tetragonal MgZn3Se4 [I-42m] / r2SCANh / magnetic moment 0.0 μB/atom
tetragonal Dy2InGe2(100) slab [P4/mbm] / r²SCAN / work function 3.9 eV
ScHf5N4 [C2/m] / r2SCAN+rVV10 / shear modulus 121 GPa / Young's modulus 303 GPa
Ga3O3(AsO4) [R3m] / r²SCAN / bulk modulus 160 GPa
orthorhombic Ba4Mn3O10 [Cmce] / r2SCAN+U / elongation of the equilibrium shape 1.03 / flatness of the equilibrium shape 1.21 / share of the equilibrium shape on its main form of face 42 % / mean surface energy of the equilibrium shape 0.86 J/m² / formation energy of a 5 nm particle -2.505 eV per atom / sphericity of the equilibrium shape 0.89
cubic CuBC4N4 [P-43m] / derived from HSE06, and from the study of self-trapping (r2SCAN, with the carrier's self-interaction removed), with any spin-orbit correction / calculated band gap, with any spin-orbit shift, less the depth of the self-trapped hole's level 4.11 eV
anti-NiAs-type NbN, Cl at an interstitial site / r²SCAN (remark: with one N atom pushed out of its site, with the framework broken) / binding energy of one added Cl atom -9.16 eV
Pt7InGe2 [I4/mmm] / r²SCAN / bulk modulus 208 GPa
rhombohedral MnNi4Al3 [R-3m] / r²SCAN / volume 12 Å³/atom
orthorhombic Pd2TlPb3 [Fmm2] / r²SCAN / volume 23 Å³/atom
NdAg3Te3 [R-3], (0001) surface / r2SCAN+rVV10 / surface energy 0.5 J/m2
monoclinic Ni7CrTa16O48 [C2/m] / r2SCAN+U / bulk modulus 204 GPa
orthorhombic Hf4NiGe4(101) slab [Pnma], spin-unpolarized / PBEsol / work function 4.0 eV
tetragonal Mo2MnB2(211) slab [P4/mbm] / r²SCAN / work function 4.4 eV
orthorhombic NbSeS [Pnma] / r2SCAN+D4 (remark: the magnetic order is undecided) / largest atomic moment 0.46 μB / magnetisation 0.15 T / size of the spin polarisation at Fermi level 69 % / lead of parallel spins over the best other order 0.0 meV per magnetic atom
tetragonal YRh2Ge2 [I4/mmm] / r²SCAN / volume 17 Å³/atom [measured: volume = 17.18 Å³/atom (diffraction)]
orthorhombic CdZr6N4 [Cmcm] / PBEsol / shear modulus 97 GPa / Young's modulus 250 GPa
rhombohedral AlGeTe(0001) slab [R-3m] / r²SCAN / surface energy 0.0 J/m2
LiTmSiO4 [Pnma] / HSE06 (remark: 4f levels left out) / calculated band gap 6.7 eV
orthorhombic PbBr2 / r2SCAN+rVV10 / volume 30 Å³/atom [measured: volume = 30.34 Å³/atom (diffraction)]
orthorhombic CdInSbTe [Pmn2_1], carriers: holes / HSE06 / hole mass in HSE06, in the lightest direction 0.18 mₑ / hole mass in HSE06, in the heaviest direction 0.79 mₑ / assured density-of-states mass of the holes in HSE06 0.34 mₑ / complexity factor of the holes in HSE06 1.1 / assured complexity factor of the holes in HSE06 1.1 / least vertical distance from the holes' band to the next, near its edge, in HSE06 0.08 eV
β-Sr2SiO4 [P2_1/c] / the study of doping limits (r2SCAN, against HSE06's band edges) / n-type doping limit below the conduction-band bottom 0.86 eV
orthorhombic CaGaP(210) slab [Pnma] / r²SCAN / surface energy 0.8 J/m2
rhombohedral Mg2BiN [R-3m] / r2SCAN+rVV10 / shear modulus 40 GPa / Young's modulus 103 GPa
pyrochlore Y2Ge2O7 [Fd-3m] / the study of doping limits (r2SCAN, against HSE06's band edges) / n-type doping limit below the conduction-band bottom 0.73 eV / p-type doping limit above the valence-band top 1.31 eV
CaGaN [P4/nmm] / PBEsol / density 4.41 g/cm³ / energy above competing phases -21 meV/atom / states at Fermi level 0.15 per eV per atom [measured: CaGaN (phase not stated): density = 4.268 g/cm³ (tetragonal, X-ray density)]
Sb2O5 [C2/c], no spin / r²SCAN / density 6.66 g/cm³ / cohesive energy 4.17 eV/atom [measured: Sb2O5 (C2/c): density = 6.7 g/cm³, cohesive energy = 4.2 eV per atom]
tetragonal Cd2OTe [I-42d] / HSEsol / calculated band gap 0.4 eV
rhombohedral NaScTe2 [R-3m] / r2SCAN+rVV10 / density 4.72 g/cm³ / energy above competing phases -96 meV/atom / cohesive energy 3.99 eV/atom
cubic Ba2MgOsO6 [Fm-3m] / r²SCAN / volume 13 Å³/atom
Hf2ZrSi2 [P4/mbm] / r²SCAN / magnetic moment 0.0 μB/atom
orthorhombic LiSrBS3 [Pnma] / HSE06 / calculated least direct gap 3.44 eV